* MnFe₂Al₃, film, in (101) orientation,, approx. thickness: 8 Å, orientation: {310} (parent cubic basis), substitution: Ga for outermost Al: PBEsol (remark: doubtful) magnetization M 0.7 μB/atom
* Ti7Nb3Ga3Sb3 (P-62m), neutral Ga-on-Sb antisite, 32-atom cell: MS0 mean density of states in a window of roughly ±0.4 eV centred on E_F 0.771 states/eV per atom
* TaNbW₂Co₁₂ (#25), neutral tungsten-site vacancy (VW) (site 2 of 2), 32-site supercell, all Δμ = 0 relative to the elemental phases: PET-OMat-S (machine-learned potential) defect formation enthalpy ΔH_f 3.6 eV
* MgAg₃Ga₃(112̄0) (#166), 8.3 Å thick: HSEsol (remark: doubtful) mean density of states in a window of roughly ±0.2 eV centred on E_F 0.275 states/eV per atom
* Y₂Ni₂Cu₃(100) (#12), 4.4 Å thick: r2SCAN ⟨d_NN⟩ 2.460 angstrom, distance between the top and bottom atomic planes of the slab 2.606 angstrom, shortest interatomic distance 2.278 angstrom
* Fr₄AuCl₃ (#65), neutral gold-site vacancy (VAu), 32-site supercell, all Δμ = 0 relative to the elemental phases: PBEsol defect formation enthalpy ΔH_f 0.4 eV
* Mo₃Ge₂Si₄(001) (#139), 11.9 Å thick: HSE06 (remark: doubtful: it includes the strain energy of another functional's geometry) surface formation energy 2.7 J/m2
* Y₃Zn₂Al₃ (#63): MACE-MPA-0 (machine-learned potential) E_form -0.5 eV per atom
* TaMoCuAl₈ (#8), neutral copper-on-aluminum antisite (CuAl) (next to 7 Al, 3 Cu and 2 Mo), 33-atom supercell: PBEsol (remark: doubtful: the average over energy may be far from the value at the Fermi level itself, and can even change the other way) mean density of states in a window of roughly ±0.4 eV centred on E_F 0.275 states/eV per atom
* NiRu₃Co₄Si₃Ge (#6): PBEsol E_form -0.4 eV per atom
* In₆P₂As₃Sb (#25): PBEsol atomic volume 28 Å^3/atom
* PdNb₂Se₆ (#12), neutral interstitial niobium (Nbᵢ), 27-atom supercell: r2SCAN mean density of states in a window of roughly ±0.4 eV centred on E_F 0.305 states/eV per atom
* HfCoAl (P-62m): PET-OMat-S (machine-learned potential) E_form -0.6 eV per atom
* RuO2 (P42/mnm), Mn substituting for Ru, 1 in 8: r²SCAN+rVV10 (remark: doubtful: the cells may be in different spin or electronic states, so their differences needn't come from the stated change) energy of substitution -2.7 eV
* In₃GaAs₄ (#6), neutral interstitial arsenic (Asᵢ), 32-site supercell, all Δμ = 0 relative to the elemental phases: HSE06 (remark: doubtful: it includes the strain energy of another functional's geometry) defect formation enthalpy ΔH_f 2.3 eV
* Hf4Se, (100) film, about 8 Å thick, with Ti for the outermost Hf: PBEsol calculated electronic band gap 0.0 eV
* HfNb₂Mo₃ (#123): HSE06 mean density of states in a window of roughly ±0.4 eV centred on E_F 0.885 states/eV per atom
* Sr₂H₃NO₆ (#189): r2SCAN cell parameter a 6.597 angstrom, cell length c 3.555 angstrom [measured: a = 6.604, c = 3.558 Å (293 K, diffraction)]
* Zr₄NbZn₃ (#123), niobium-site chromium (CrNb), 1/4 substitution: PBEsol mean density of states in a window of roughly ±0.4 eV centred on E_F 0.833 states/eV per atom
* KFeCl4 (P21/c), (001) surface, 14.6 Å film: PBEsol EA 5.8 eV
* KSrBr3 (R-3), Se substituting for Br, 16.7% Se: r²SCANh calculated largest gap near E_F 3.083 eV, calculated E_LUMO − E_HOMO 1.798 eV, net magnetic moment of the simulation cell (spin only) 1 μB, maximum local spin moment 0.523 μB
* CdSn₂Te₃ (#139), neutral tellurium-on-tin antisite (TeSn), 30-site supercell, all Δμ = 0 relative to the elemental phases: PET-OMat-S (machine-learned potential) defect formation enthalpy ΔH_f 1.0 eV
* IrPTe(001) (#14), 6.0 Å thick: optPBE-vdW surface formation energy 1.0 J/m2
* Zr₅C₃Sn₂ (#12): r2SCAN cell parameter a 5.846 angstrom, b 3.376 angstrom, cell length c 17.42 angstrom